NaF (Cmme)
functional: r2SCAN, on the structure from r2SCAN+rVV10
ε_∞ (r2SCAN): 1.71
expt.: NaF (rocksalt, Fm-3m): electronic permittivity = 1.74 (long-wavelength electronic)

GaSn7 (P-43m)
functional: PBEsol, Reuss's bound at 300 K
PBEsol Reuss bulk modulus K_R at 300 K: 41.1 GPa

MoRuZn (I4mm)
functional: r2SCAN
ΔH_f: 0.0 eV atom⁻¹

Hf3IrAu2Al3 (P-62m), pair: Au Ir
functional: PET-MAD, in a cluster expansion on structures that the potential relaxed and DFT didn't
remark: or higher
complete disordering temperature (MLIP-based cluster expansion): 4000 K

Cs2Zn(N3)4 (Pca21)
functional: HSE06
theoretical E_g^dir: 5.31 eV

ordered Cd0.5Zn0.5CO3 (P-1)
functional: r2SCAN
bulk modulus K: 117 GPa

BaAl2Ge2 (I4/mmm)
functional: r2SCAN+rVV10
atomic volume: 23 Å^3/atom
expt.: volume = 23.56 Å³/atom (diffraction)

Tl2MgO2 (R-3m)
functional: rev-vdW-DF2
atomic volume: 17 Å^3/atom

AsTeI (P3m1)
functional: HSE06
theoretical VBM–CBM gap: 1.4 eV

rhombohedral CuI (R-3m)
functional: HSE06
theoretical VBM–CBM gap: 2.9 eV
expt.: CuI (F-43m): band gap = 3.1 eV (approximate value)

SrCa2C3S (P21)
functional: BEEF-vdW
magnetic moment per atom: 0.0 Bohr magnetons per atom

CdSiP2 (I-42d)
functional: evGW0
theoretical VBM–CBM gap: 2.1 eV
expt.: band gap = 2.2 eV

NaHCl2 (C2/m)
functional: r2SCAN+rVV10
orientation-averaged dn/dp: 47.83 10⁻³ per GPa
maximum Brillouin figure of merit n⁷p²/(ρv): 1164.6 10⁻⁹ m² s/kg

Li12Zn3Al3Sn2 (R3m)
functional: PBEsol
mass density: 3.20 g/cm^3
total DOS at the Fermi energy: 0.24 per eV per atom

MgFeB4 (Cmmm)
functional: r2SCAN
magnetic moment per atom: 0.0 Bohr magnetons per atom

BaNb2WSe6 (P-6)
functional: r2SCAN+rVV10
mass density: 6.44 g/cm^3
cohesive energy: 5.23 eV atom⁻¹

Zn2NBr (Pna21)
functional: r2SCAN
atomic volume: 18 Å^3/atom

NaIrSeS (P3m1)
functional: r2SCAN
magnetic moment per atom: 0.0 Bohr magnetons per atom

InTeI (P21/c)
functional: r2SCAN
electronic part of the relative permittivity at the r²SCAN level: 6.27

CsGe2Br5 (Cm)
functional: r2SCAN with spin-orbit coupling
VBM spin splitting (r2SCAN): 16 meV
r2SCAN-calculated Rashba SOC parameter α of the VB edge: 0.28 eV Å
r2SCAN share of the spin texture along one axis near the VBM: 94 %
overall proportion of VBM spin polarization along one axis from r2SCAN: 77 %
r2SCAN spin splitting at the conduction band minimum: 4 meV

MnNiSbAs (P3m1)
functional: r2SCAN
ΔH_f: -0.2 eV atom⁻¹

Zr2Se3S3 (Pm), temperature: 300, bands: hse06, doping: 19
functional: Boltzmann transport at a constant relaxation time (r2SCAN's bands fitted to HSE06's, without spin-orbit coupling)
p-type Seebeck coefficient S (10¹⁹ cm⁻³, 300 K, CRTA): 282 μV K⁻¹
hole conductivity effective mass at 300 K and a carrier concentration of 10¹⁹ cm⁻³: 0.45 m_0
hole Fermi-surface complexity factor (carrier density 10¹⁹ cm⁻³, T = 300 K): 2.8
p-type PF_max (300 K, τ = 10 fs): 7.9 μW/(cm K²)
best-axis power factor S²σ at optimal hole doping at 300 K for a relaxation time of 10 fs: 20.7 μW/(cm K²)
p-type PF_best/PF_worst at 300 K and the optimal doping for the best axis: 32.6

Al4Sb2O9 (P321)
functional: HSE06
theoretical VBM–CBM gap: 4.2 eV

Cs3Sn2Br9 (P3m1)
functional: r2SCAN
electronic part of the relative permittivity at the r²SCAN level: 5.10